{"formula": "Mg6TiS8", "sg": "Fm-3m", "xc": "DD-RSH-CAM", "computed VBM–CBM gap [eV]": 2.97}
{"formula": "Ba2MnZn2As2O2", "sg": "I4/mmm", "case": "spins alternating (001) planes", "xc": "N12", "density of states N(E) averaged over approximately EF ± 0.4 eV [states/eV per atom]": 0.323, "largest single-site spin moment (m_max) [μ_B]": 3.903}
{"formula": "AlIn3Br12", "sg": "C2", "case": "+2.4% biaxial strain in the (100) plane", "xc": "sX-LDA", "computed VBM–CBM gap [eV]": 3.34}
{"formula": "CaCu6As2", "sg": "P4/mmm", "xc": "AM05", "density of states N(E) averaged over approximately EF ± 0.2 eV [states/eV per atom]": 0.329}
{"formula": "Rb2NbBr2I4", "sg": "C2/m", "case": "+1.5% uniaxial strain along [100]", "xc": "PBEsol+DMFT", "highest long-lived on-site d-electron moment in the paramagnetic (PM) phase [μ_B]": 0.976, "instantaneous d-shell moment (maximum over sites) [μ_B]": 1.720}
{"formula": "Sn2Ta2O7", "sg": "C2/m", "case": "+1% biaxial strain in the (001) plane", "xc": "PET-OMat-S (machine-learned potential)", "E(ε) − E(0) [meV atom⁻¹]": 1.168, "average in-plane stress (tensile positive) [GPa]": 1.294}
{"formula": "La5Cd2Sn", "sg": "I4/mcm", "case": "-1.2% biaxial strain in the (001) plane", "xc": "HSE06", "volume per atom [Å3/atom]": 32.5}
{"formula": "TaNbPt", "sg": "P4/nmm", "xc": "HSE06", "computed VBM–CBM gap [eV]": 0.00}
{"formula": "YNi3Si2", "sg": "P6/mmm", "case": "on the lattice of YRh3Si2", "xc": "r2SCAN", "density of states N(E) averaged over approximately EF ± 0.2 eV [states/eV per atom]": 0.669, "largest single-site spin moment (m_max) [μ_B]": 0.000}
{"formula": "Sn", "sg": "P63/mmc", "expt.": "Sn (I41/amd): volume 27.06 Å³/atom (298 K, diffraction)", "xc": "PET-OMat-S (machine-learned potential)", "volume per atom [Å3/atom]": 36.8}
{"formula": "Sc6SiC2I6", "sg": "C2/m", "xc": "r2SCAN+D3(BJ)", "ρ [g/cc]": 4.844, "mean NN distance [Å]": 2.618, "cell length a [Å]": 6.518, "b-axis lattice constant [Å]": 11.29, "unit-cell parameter c [Å]": 10.32, "interaxial angle β in the conventional cell [deg]": 102.1}
{"formula": "Sn2PbCdS4", "sg": "Cmmm", "xc": "PBEsol", "B0 [GPa]": 65}